Simulation summary

trigonal MnS₂ (No. 164) by r2SCAN+rVV10 => volume per atom 18.3 A^3/atom; vs experiment: MnS2 (Pa-3): volume = 18.76 Å³/atom (diffraction)
orthorhombic Ti₄MnCr (No. 67), 2 + 2 superlattice by GGA-PBEsol => volume per atom 14.3 A^3/atom